| Formula | Space group | Case | Method | Remark | Result | measured |
|---|---|---|---|---|---|---|
| BiV2F9 | P321 | - | r2SCAN | - | net magnetic moment μ 0.33 Bohr magnetons per atom | - |
| Pb4ZnS2Se3 | R-3m | - | AM05+U | - | atomic volume 25.2 Å³ per atom | - |
| Lu2ScAuO6 | P-1 | - | mBJ | - | CBM effective mass 1.93 m_0 | - |
| Ca4RhSn3 | Pmm2 | - | r2SCAN | - | average DOS within approximately ±0.2 eV of the Fermi level 0.508 states/eV per atom | - |
| rhombohedral MgCd3STe3 | R3m | - | HSE06 | - | calculated direct gap Eg,dir 1.351 eV | - |
| tetragonal Ba2AsH | P4/nmm | - | PBEsol | - | Debye temperature from elastic wave velocities 210.9 K | - |
| tetragonal FePd6Au | P4/mmm | at the lattice parameters of FePd6Ni | PBEsol | - | avg. NN distance rNN 2.651 angstrom; average distance from the Au site to its 12 nearest neighbors 2.734 angstrom | - |
| alpha-SrSiO3 | C2/c | under biaxial strain of -1% in the (010) plane | TASK | - | calculated direct gap Eg,dir 7.502 eV | - |
| monoclinic C10H5F5Fe | P2_1/m | pressurized to 2 GPa | HSE06+D3 | - | calculated energy band gap 4.86 eV | - |
| trigonal HfTaSi2C4 | P3m1 | - | LDA | - | calculated energy band gap 0.00 eV | - |
| rhombohedral CdLa2MnO6 | R3 | ordered, space group R3, 43% unlike pairs | r2SCAN+rVV10 | - | net magnetic moment μ 0.30 Bohr magnetons per atom | - |
| cubic Li2MgSn | F-43m | - | r2SCAN | - | atomic volume 19.3 Å³ per atom | - |
| Mg2Co5O7 | Imm2 | - | rigid-ion Morse (force field) | - | bulk modulus B0 119 GPa | - |
| tetragonal CrFe2Rh | I4/mmm | - | MACE-MPA-0 (machine-learned potential) | - | modulus of rigidity (Hill average) 85.91 GPa; Hill Young's modulus EH 216.3 GPa; elastic constant C11 216.1 GPa; elastic constant C12 102.4 GPa; elastic constant C13 121.5 GPa; elastic constant C33 224.5 GPa | - |
| orthorhombic CrCl2 | Cmc2_1 | - | LDA | not the ground state | atomic volume 20.5 Å³ per atom | CrCl2 (Pnnm): volume 22.88 Å³/atom (diffraction) |
| monoclinic SnSe2 | P2_1/c | - | HSE06+D3 | - | ρ_calc 4.652 g/cc; avg. NN distance rNN 2.537 angstrom; a-axis length 6.714 angstrom; unit-cell parameter b 8.956 angstrom; unit-cell edge length c 6.719 angstrom; lattice angle β of the conventional cell 102.1 ° | SnSe2 (trigonal, P-3m1): density 6.01 g/cm³ |
| tetragonal FeCo2Sn | P4/mmm | under biaxial strain of -1.6% in the (001) plane | PBEsol+DMFT | - | calculated energy band gap 0.00 eV | - |
| Ru2Pt7 | P-31m | - | r2SCAN | - | elastic constant C33 451.2 GPa; elastic constant C44 97.13 GPa; Poisson's ratio νH in the Hill approximation 0.349; longitudinal wave speed cL in a polycrystal 4.608 km/s; S-wave velocity of the polycrystalline material 2.219 km/s; Debye temperature from elastic wave velocities 301.9 K | - |
| CaIn2GeCl6 | R3 | - | PBEsol | - | hole effective mass mh* harmonically averaged over directions 2.329 m_0 | - |
| MgHgMn2Te4 | R3m | - | HSE06 | not the ground state | atomic volume 33.7 Å³ per atom | - |
| tetragonal Y3Ru2Al | P4/mmm | at the lattice parameters of Y3Ru2In | LDA | - | average DOS within approximately ±0.2 eV of the Fermi level 0.546 states/eV per atom | - |
| orthorhombic Nb4Au | Fmmm | - | PBEsol | - | atomic volume 17.3 Å³ per atom | - |
| tetragonal Nb2FeIr | P4/mmm | - | PBEsol+SOC | - | average DOS within approximately ±0.2 eV of the Fermi level 1.171 states/eV per atom; maximum site-projected spin moment 1.270 μ_B; maximum absolute site-resolved orbital moment m_orb 0.110 μ_B | - |
| monoclinic C28H16N2 | C2/c | pressurized to 6 GPa | r2SCAN+D3(BJ) | - | wavenumber of the lowest-lying optical phonon at the Brillouin zone centre (negative if imaginary) -36.30 1/cm | - |